DFT results

Within MS0, RbAuF4 (P4/mmm) (at 2.5 GPa) is found to have an atomic volume of 18.4 Å³ per atom. Measurements on RbAuF4 (I4/mcm) at ambient pressure find a volume of 18.86 Å³/atom (diffraction).
Within r²SCAN+rVV10, trigonal SnGeIn<sub>2</sub>O<sub>5</sub> (P3m1) is found to have an atomic volume of 13.9 Å³ per atom.